First-principles data

We ran r2SCAN on TiCo4Ni5 intermetallic in Cmmm and found that its volume is 11.0 Å³ per atom. We ran r2SCAN+rVV10 on ZnRuP2O7 in P21/c and found that its density is 4.67 g/cm³, its energy above competing phases is 110 meV/atom and its cohesive energy is 5.13 eV/atom. When interstitial H (H_i) in Cs2CuBi intermetallic in Cmcm is calculated with r2SCAN, against HSE06's band edges, the defect's donor level, below the conduction-band bottom is 0.93 eV, the defect's acceptor level, above the valence-band top is 0.79 eV, the defect's deepest level, from the nearer band edge is 0.55 eV and the formation energy of interstitial H⁺ at the valence-band top is 0.61 eV. When CsSbSe2 in P2_1/c is calculated with r2SCAN, the volume is 36.9 Å³ per atom. In experiments on CsSbSe2 (P21/c), the volume is 35.65 Å³/atom (diffraction). We ran r2SCAN+rVV10 on a (101) slab of Al2CuN4P in I-42m (remark: may be polar) and found that its surface energy is 2.80 J/m². We ran HSE06 on BaFGeIn in P4/nmm and found that its calculated band gap is 0.00 eV. We ran r2SCAN on TaW3 intermetallic in Cmcm and found that its density is 18.65 g/cm³, its energy above competing phases is 18 meV/atom, its cohesive energy is 8.04 eV/atom and its states at Fermi level is 0.32 per eV per atom. We ran r2SCAN on Ru5Al3 intermetallic in Im-3m and found that its volume is 13.6 Å³ per atom. When the potassium niobium chloride KNb3Cl8 in P3m1 is calculated with r2SCAN+rVV10, the magnetic moment is 0.00 μB per atom. We ran r2SCAN on Ba2F8Mo2O5 in P1 and found that its calculated least direct gap is 2.70 eV. We ran r2SCAN on the vanadium nickel silicide VNiSi in P-62m and found that its magnetic moment is 0.00 μB per atom. We ran r2SCAN on LiNiBi intermetallic in P-62m and found that its density is 8.39 g/cm³, its energy above competing phases is 123 meV/atom, its cohesive energy is 3.00 eV/atom and its states at Fermi level is 0.45 per eV per atom. When C2Hf6N5 in R-3m (no spin) is calculated with r2SCAN, the formation energy is -1.60 eV per atom. When the rhodium zinc telluride Rh8Zn6Te in P4/mmm is calculated with HSE06, the calculated band gap is 0.00 eV. When O5SSn in P4_122 is calculated with HSE06, the calculated least direct gap is 4.02 eV, the calculated band gap with spin-orbit coupling is 4.03 eV, the density is 4.27 g/cm³ and the energy above competing phases is 53 meV/atom. We ran r2SCAN on the hafnium indium aluminum nitride Hf8In2Al2N5 in P-3m1 and found that its density is 11.21 g/cm³, its cohesive energy is 6.37 eV/atom and its states at Fermi level is 0.253 per eV per atom. We ran the study of adsorption in HSE06+D4 (starting from r2SCAN's structures) on a (013) slab of ZrRh2 intermetallic in Pnma and found that its adsorption energy of OH by HSE06+D4 is -1.48 eV. We ran HSE06 on the cesium lithium niobium sulfide CsLi2NbS4 in Ama2 and found that its calculated least direct gap is 3.46 eV. When Ga11In12P23Si2 in P3m1 is calculated with r2SCANh, the formation energy is -0.38 eV per atom. When Ta5Ni13Pd2 intermetallic in I4/m is calculated with r2SCAN, the shear modulus is 101 GPa and the Young's modulus is 265 GPa. We ran r2SCAN+rVV10 on Ag2Al2SeTe3 in C2 and found that its magnetic moment is 0.00 μB per atom. When MgCdAs4 in F222 is calculated with G0W0 with spin-orbit coupling, the calculated band gap is 1.61 eV. We ran r2SCAN+rVV10 on the aluminum telluride AlTe in P6_3/mmc and found that its bulk modulus is 25 GPa. We ran HSE06 on BaCaSe8Si4Sr8 in P2_1/m and found that its calculated least direct gap is 1.66 eV and its calculated band gap with spin-orbit coupling is 1.61 eV. We ran r2SCAN on LaTi3Ta3N10 in Amm2 and found that its volume is 12.3 Å³ per atom. We ran r2SCAN on a (001) slab of FOY in Pnma and found that its surface energy is 1.06 J/m². When CoO(OH) in P63mc (no spin) is calculated with r2SCAN+rVV10, the formation energy is -1.29 eV per atom. When a (111) slab of LaNi2Zn3 intermetallic in Amm2 (no spin) is calculated with r2SCAN, the surface energy is 1.18 J/m². When LuO9Sb3 in P2_1/m is calculated with r2SCAN, the magnetic moment is 0.00 μB per atom. When Al2CuF2Li3O4 in R-3m is calculated with r2SCAN, the density is 3.87 g/cm³, the energy above competing phases is 1 meV/atom and the cohesive energy is 5.21 eV/atom. When a (001) slab of gallium oxide Ga2O3 in C2/m is calculated with r2SCAN+rVV10 (remark: the crystal distorts in a learned potential), the semilocal ionisation energy is 8.49 eV and the semilocal electron affinity is 6.87 eV. In experiments on Ga2O3 (β), the electron affinity is 4 eV (bulk). We ran r2SCAN on CaNd4Sb4Te in I4/mmm and found that its formation energy is -1.52 eV per atom.